DFT results

[MACE-MPA-0 (machine-learned potential)] spinel CdIn2O4 [Fd-3m], -1.2% biaxial strain in the (111) plane: volume per atom = 14 A^3/atom [experiment: unstrained CdIn2O4 (Fd-3m): volume 13.75 Å³/atom (diffraction)]